r2SCAN meta-GGA run on Ti2Cr2AlC3 [P63/mmc] finished: calculated band gap = 0.00 eV
HSE06 hybrid DFT run on ditungsten boride [I4/mcm] finished: calculated band gap = 0.00 eV [experimental value: band gap 0 eV (a metal, no gap)]
SOGGA11 run on ordered HgSe0.8Te0.2 [R3m], -1.5% (0001) biaxial strain finished: calculated band gap = 0.00 eV
HSE06 hybrid DFT run on FeCu12In3 [P4/mmm], +4.5% [100] uniaxial strain, lateral dimensions fixed finished: calculated band gap = 0.00 eV
DFT (PBEsol) run on strontium lithium hydride [Pm-3m], fixed LiBaH3 cell (remark: doubtful) finished: calculated band gap = 1.57 eV
HSE06 hybrid DFT run on Sr2Mg2SiGe [Pmc21], fixed Ba2Mg2SiGe cell finished: calculated band gap = 0.40 eV
HSE06 hybrid DFT run on Y3PdNiCuIn3 [P-6] finished: calculated band gap = 0.00 eV
HSE06+D3(BJ) run on TiS2 [Pa-3] finished: calculated band gap = 0.00 eV [experimental value: TiS2 (1T, P-3m1): band gap 0.17 eV]
HSE06+D3(BJ) run on downeyite (selenium dioxide), -2.4% [100] uniaxial strain finished: calculated band gap = 4.96 eV
HISS run on UGeSe [I4/mmm], +0.5% [001] uniaxial strain finished: calculated band gap = 0.00 eV
HSE06 hybrid DFT run on In6GaN7 [R3] finished: calculated band gap = 0.74 eV
HSE06 hybrid DFT run on MgCd3STe3 [R3m] finished: calculated band gap = 1.35 eV
DFT (PBEsol) run on Zr3NiO [Cmcm], +1% [100] uniaxial strain finished: calculated band gap = 0.00 eV
TASK run on SrMoS4 [I41/amd], +1.5% (001) biaxial strain finished: calculated band gap = 1.76 eV
HSE06 hybrid DFT run on In3AsS3 [Cm], -2.25% equibiaxial strain in (010), other strain components zero finished: calculated band gap = 1.41 eV
MS-B86bl run on Mn3Pt [P-4m2], +1.5% (100) biaxial strain finished: calculated band gap = 0.00 eV [experimental value: unstrained Mn3Pt (cubic L1_2, Pm-3m): band gap 0 eV (metallic, no gap)]